First-principles data

HSE06@PBE predicts that the (010) face of Ta₂O₅ (tantalum oxide) (space group Cmmm, No. 65) (19.5 Å thick layer) has an electron affinity of 4.0 eV. In experiments on Ta2O5 (phase not stated), the electron affinity is 3.2 eV.
DFT (LDA) predicts that the (001) face of CdSb (cadmium antimonide) (space group Pbca, No. 61) (8.7 Å thick layer) has an electron affinity of 4.0 eV.
DFT-PBE predicts that the (010) face of TaNbO₅ (tantalum niobium oxide) (space group P2₁/m, No. 11) (9.6 Å thick layer) has an electron affinity of 4.1 eV.
rev-vdW-DF2 gives a two-dimensional crystal of Sb₂Se₃ (space group Pnma, No. 62) (1L) an electron affinity of 4.7 eV. Experimentally, Sb2Se3 (Pnma) has an electron affinity of 4.15 eV.
vdW-DF2 gives a sheet of Cr2IBr5 (remark: doubtful) an electron affinity of 4.6 eV.
DFT (LDA) gives Li₃SbO₄(100) (space group I4/mmm, No. 139) (8.3 Å thick layer) an electron affinity of 4.4 eV.
HSE06@PBE gives the (101) surface of TlGaTe2 (space group I4/mcm) (10.5 Å film) an electron affinity of 4.0 eV.
DFT (LDA) gives a film, in (111) orientation, of Li₂Te (lithium telluride) (around 11 angstroms thick, outermost lithium swapped out for indium) an electron affinity of 3.0 eV.
PBE+D3(BJ) predicts that a sheet of ε-InSe (space group P-6m2) (1 layer) has an electron affinity of 4.3 eV. Experiment gives InSe (layered, R3m) an electron affinity of 4.45 eV (few layers).
PBE+D3(BJ) gives a two-dimensional crystal of α-HgI₂ (1L) an electron affinity of 4.2 eV.
DFT-PBE predicts that the (0001) face of CaMg₂Sb₂ (calcium magnesium antimonide) (space group P3̄m1, No. 164) (7.5 Å thick layer) has an electron affinity of 2.2 eV.
DFT-r2SCAN gives the (010) face of MgZnO₂ (magnesium zinc oxide) (space group C2/m, No. 12) (6.0 Å thick layer) an electron affinity of 3.5 eV.
DFT-PBE gives the (001) face of TiO₂(B) (6.3 Å thick layer) an electron affinity of 4.4 eV. When TiO2 (phase not stated) is measured, the electron affinity is 4.2 eV (approximate, solar cell photoanode).
DFT-PBEsol predicts that the (110) face of hafnon (HfSiO₄) (9.3 Å thick layer) has an electron affinity of 3.4 eV.
DFT-HSE06 predicts that a two-dimensional crystal of CrSiTe₃ (space group R3̄, No. 148) (1L) (remark: doubtful: the step to a band edge, which was taken from another method's bands, may not hold here) has an electron affinity of 4.2 eV.
DFT-r2SCAN gives HfGeO₄(100) (space group Cmmm, No. 65) (16.5 Å thick layer) an electron affinity of 6.5 eV.
rSCAN predicts that rutile SnO₂(100) (space group P4₂/mnm, No. 136) (11.9 Å thick layer) has an electron affinity of 6.6 eV. Experimentally, SnO2 (P42/mnm) has an electron affinity of 4.9 eV.
HSE06@PBE gives TlBiSeTe(112̄0) (space group R3m, No. 160) (8.7 Å thick layer) an electron affinity of 3.5 eV.
TPSS predicts that the (111) face of Sr₂FeH₆ (strontium iron hydride) (space group Fm3̄m, No. 225) (17.2 Å thick layer) (remark: doubtful) has an electron affinity of 0.9 eV.
DFT (LDA) gives ZnSiSb₂(112̄0) (space group P3m1, No. 156) (8.6 Å thick layer) an electron affinity of 4.5 eV.
PBE0@PBE gives β-Si₃N₄(0001) (space group P6₃/m, No. 176) (7.3 Å thick layer) an electron affinity of 3.0 eV. When Si3N4 (amorphous) is measured, the electron affinity is 2.1 eV.
DFT-HSE06 predicts that a two-dimensional crystal of HfSnS₄ (hafnium tin sulfide) has an electron affinity of 6.1 eV.
PBE+D4 predicts that NaCl-type BaSe(110) (18.9 Å thick layer) has an electron affinity of 2.2 eV. In experiments on BaSe (cubic, Fm-3m), the electron affinity is 0.95 eV (298 K).
PBE+D3(BJ) gives a two-dimensional crystal of GeSSe (space group P3m1, No. 156) (1L) (remark: doubtful) an electron affinity of 5.5 eV.
DFT-r2SCAN predicts that α-Sn(110) (space group Fd3̄m, No. 227) (4.7-Å-thick slab passivated with hydrogen) has an electron affinity of 3.6 eV.
DFT-PBE predicts that the (110) surface of Sc2AlN3 (space group I4/mmm) (4.4 Å film) has an electron affinity of 2.4 eV.
DFT (LDA) predicts that a two-dimensional crystal of TiSSe (remark: doubtful) has an electron affinity of 6.0 eV.
DFT-PBEsol gives SrAlGeH(112̄0) (space group P3m1, No. 156) (4.2 Å thick layer) an electron affinity of 3.3 eV.
HSE06@PBE predicts that the (100) surface of TlSe-type TlInS2 (space group I4/mcm) (11.6 Å film) has an electron affinity of 4.7 eV.
DFT-PBEsol predicts that AlNO₄(100) (space group P2₁, No. 4) (11.6 Å thick layer) has an electron affinity of 5.3 eV.
DFT-r2SCAN predicts that SnGeSi₄(010) (space group Imm2, No. 44) (18.0-Å-thick slab passivated with hydrogen) has an electron affinity of 3.6 eV.
DFT-PBE gives the (001) face of HfTiO₄ (hafnium titanium oxide) (space group P2/c, No. 13) (5.0 Å thick layer) an electron affinity of 3.1 eV.